DFT results

At the r²SCAN level, Mo₈O₁₅N in P1, #1 shows a shear modulus μ of 125 GPa and an elastic modulus of 324 GPa.
According to r2SCAN+U, CaCdFeTaO₆ in R3, #146 has a shear modulus μ of 79 GPa and an elastic modulus of 206 GPa.
At the r²SCAN level, ZrN (zirconium(III) nitride) in P6₃/mmc, #194 shows a shear modulus μ of 175 GPa and an elastic modulus of 427 GPa. In the lab, ZrN (cubic rocksalt, Fm-3m) shows a shear modulus of 157 GPa. In the lab, ZrN (fcc, Fm-3m) shows a Young's modulus of 510 GPa.
According to r²SCAN, ZrSn3O8 in P2/c has a shear modulus μ of 86 GPa and an elastic modulus of 224 GPa.
According to r2SCAN+rVV10, Hf₄TaReTe₄ in Cmmm, #65 has a shear modulus μ of 34 GPa and an elastic modulus of 86 GPa.
At the r²SCAN level, YBi₃Ge₃Se₉S₃ in R3c, #161 shows a shear modulus μ of 20 GPa and an elastic modulus of 51 GPa.
At the r²SCAN level, SrPb₃O in P4/nmm, #129 shows a shear modulus μ of 20 GPa and an elastic modulus of 51 GPa.
According to r2SCAN+rVV10, C₁₁H₉BN₂F₄ in P1, #1 has a shear modulus μ of 5 GPa and an elastic modulus of 12 GPa.
According to r²SCAN, Bi₂MgO₆ (magnesium bismuthate) in Pbcn, #60 has a shear modulus μ of 66 GPa and an elastic modulus of 170 GPa.
At the r²SCAN level, CaMnSiS₄ in Ama2, #40 shows a shear modulus μ of 23 GPa and an elastic modulus of 59 GPa.
According to r2SCAN+rVV10, Mg₃VS₄ in Pm-3m, #221 has a shear modulus μ of 60 GPa and an elastic modulus of 145 GPa.
According to r²SCAN, BaIr2B2 in I4/mmm has a shear modulus μ of 67 GPa and an elastic modulus of 167 GPa.
At the r2SCAN+U level, perovskite calcium manganese oxide in Pnma, #62 shows a shear modulus μ of 114 GPa and an elastic modulus of 287 GPa.
At the r²SCAN level, Ag₂ZnI₄ (silver zinc iodide) in I-4, #82 shows a shear modulus μ of 7 GPa and an elastic modulus of 18 GPa.
At the r²SCAN level, Ru₆Ag₇Ge₂Si₃ in P4/mmm, #123 shows a shear modulus μ of 59 GPa and an elastic modulus of 157 GPa.
According to r²SCAN, Y2Zr2O7 in P-1 has a shear modulus μ of 72 GPa and an elastic modulus of 189 GPa.
At the r²SCAN level, ScBO3 in Cmcm shows a shear modulus μ of 64 GPa and an elastic modulus of 169 GPa.
At the r²SCAN level, Hg3Zn3Se2S4 in P-4m2 shows a shear modulus μ of 21 GPa and an elastic modulus of 57 GPa.
According to r²SCAN, MoRe₂B₆ in P6₃/mmc, #194 has a shear modulus μ of 270 GPa and an elastic modulus of 640 GPa.
At the r²SCAN level, Ac₂InN₃ in Pnma, #62 shows a shear modulus μ of 57 GPa and an elastic modulus of 146 GPa.
At the r²SCAN level, Mg2MnAu3Sb3 in I-4m2 shows a shear modulus μ of 27 GPa and an elastic modulus of 73 GPa.
According to r2SCAN+rVV10, Zn3Sn2P4Te in Cmc21 has a shear modulus μ of 38 GPa and an elastic modulus of 96 GPa.
According to PBEsol, AuCu3-type LuGa₃ has a shear modulus μ of 42 GPa and an elastic modulus of 107 GPa.
At the r²SCAN level, Fe₂GaAs₂ in Pm, #6 shows a shear modulus μ of 29 GPa and an elastic modulus of 75 GPa.
At the PBEsol level, LiZr₃TaN₆ in C2, #5 shows a shear modulus μ of 105 GPa and an elastic modulus of 267 GPa.
According to r2SCAN+rVV10, HfAs₂Se₂ in R-3m, #166 has a shear modulus μ of 19 GPa and an elastic modulus of 48 GPa.
At the r2SCAN+rVV10 level, PbSnGe₂Te₄ in Cm, #8 shows a shear modulus μ of 23 GPa and an elastic modulus of 57 GPa.
At the r²SCAN level, CaFeN in P4/mmm, #123 shows a shear modulus μ of 61 GPa and an elastic modulus of 151 GPa.
At the r²SCAN level, Sr17LaCoTi6Ge2O36 in I4mm shows a shear modulus μ of 83 GPa and an elastic modulus of 208 GPa.
At the r²SCAN level, Na₃LiBe₂F₈ in P2₁/c, #14 shows a shear modulus μ of 19 GPa and an elastic modulus of 50 GPa.
According to r2SCAN+rVV10, SrCuSb in P6₃/mmc, #194 has a shear modulus μ of 40 GPa and an elastic modulus of 97 GPa. In the lab, it shows a shear modulus of 35 GPa (polycrystal, 99% dense, 295 K, sing-around ultrasonics) and a Young's modulus of 85 GPa (polycrystal, 99% dense, 295 K, sing-around ultrasonics).
According to r²SCAN, Ba4Bi3SnO12 in Im-3m has a shear modulus μ of 73 GPa and an elastic modulus of 184 GPa.